{"compound": "MnP-type PdGe", "space_group": "Pnma", "method": "DFT-r2SCAN", "V/N [Å3/atom]": 16.1, "lab value": "volume 15.75 Å³/atom (diffraction)"}
{"compound": "monoclinic Nb2PtNi", "space_group": "P21/m, no. 11", "system": "constrained to the Hf2PtNi lattice", "method": "DFT-PBEsol", "near-Fermi-level density of states (DOS, window half-width ≈ 0.2 eV) [states/eV per atom]": 1.108}
{"compound": "rhombohedral NiGeO3", "space_group": "R32, no. 155", "method": "DFT-HSE06", "largest on-site spin moment [μB]": 1.730}
{"compound": "tetragonal La2Y2Ge2O", "space_group": "I4/mmm, no. 139", "method": "DFT-PBEsol", "stiffness matrix element C33 [GPa]": 138.8, "stiffness matrix element C44 [GPa]": 26.67, "ν_VRH": 0.279, "polycrystalline longitudinal sound velocity [km s⁻¹]": 4.692, "shear sound speed (polycrystalline) [km s⁻¹]": 2.600, "Debye temperature from elastic constants [K]": 300.7}
{"compound": "Ni2Cu7", "space_group": "P-31m", "method": "DFT-PBEsol", "heat of formation [eV/atom]": 0.00}
{"compound": "monoclinic K2TiBr4I2", "space_group": "C2/m, no. 12", "system": "at 3 GPa", "method": "DFT-r2SCAN", "V/N [Å3/atom]": 30.1}
{"compound": "B-tantalum pentoxide", "system": "-3% [100] uniaxial strain", "method": "DFT-HSE06", "m_e* [m0]": 1.36}
{"compound": "monoclinic Sb8Se5STe6", "space_group": "Cm, no. 8", "system": "-1.5% [100] uniaxial strain", "method": "r2SCAN+D3(BJ)", "m_h* (harmonic average over directions) [m0]": 0.339, "total energy per atom referenced to zero strain [meV/atom]": 0.644, "applied uniaxial stress (σ > 0 for tension) [GPa]": -0.456}
{"compound": "La2YIn3Se6", "space_group": "C2/m", "method": "SCAN", "m_e* [m0]": 0.72}
{"compound": "MgMn3Te4", "space_group": "P-43m", "method": "DFT-PBEsol", "remark": "not the ground state; without LO-TO splitting", "highest phonon wavenumber at q = 0 (without LO–TO splitting) [cm^-1]": 241}
{"compound": "tetragonal FeCo2Pd", "space_group": "P4/mmm, no. 123", "method": "DFT-PBEsol", "lowest zone-center optical phonon frequency (negative if imaginary) [cm^-1]": 139.1}
{"compound": "tetragonal TaMo7", "space_group": "P4/mmm, no. 123", "method": "PET-MAD-S 1.6 (machine-learned potential)", "heat of formation [eV/atom]": -0.06}
{"compound": "tetragonal MgCuZn2Se4", "space_group": "I-42m, no. 121", "system": "-2% [100] uniaxial strain", "method": "DFT-r2SCAN", "total energy per atom referenced to zero strain [meV/atom]": 0.579, "applied uniaxial stress (σ > 0 for tension) [GPa]": -0.338}
{"compound": "rhombohedral CsErS2", "space_group": "R-3m, no. 166", "method": "DFT-PBEsol", "largest on-site spin moment [μB]": 2.751}
{"compound": "orthorhombic ZrTiTa2N4", "space_group": "Pmm2, no. 25", "system": "ε_biax = +2% in the (001) plane", "method": "DFT-PBEsol", "theoretical E_gap [eV]": 0.00}
{"compound": "ordered GeSe0.5Te0.5", "system": "2D sheet, biaxial strain ε_∥ = -1.5%", "method": "DFT-HSE06", "valence band maximum below the vacuum level [eV]": 4.33}